{"compound": "In₆P₅As", "space_group": "C222", "method": "LDA", "mean atomic volume [A^3/atom]": 25.3}
{"compound": "B-Ta₂O₅", "system": "at a pressure of 6 GPa", "method": "GGA-PBEsol", "calculated smallest direct gap [eV]": 3.410, "lab value": "Ta2O5 (Amm2) at ambient pressure: band gap = 4.0 eV (powder, diffuse reflectance)"}
{"compound": "ScAgO2", "space_group": "R3m", "method": "GGA-PBEsol", "mean atomic volume [A^3/atom]": 12.9}
{"compound": "SnCsI₂Br", "space_group": "P4/mmm", "system": "under biaxial strain of +2.4% in the (001) plane, other dimensions fixed", "method": "MACE-MPA-0+D3(BJ) (machine-learned potential)", "strain energy per atom [meV/atom]": 7.287, "average in-plane stress (tensile positive) [GPa]": 1.031}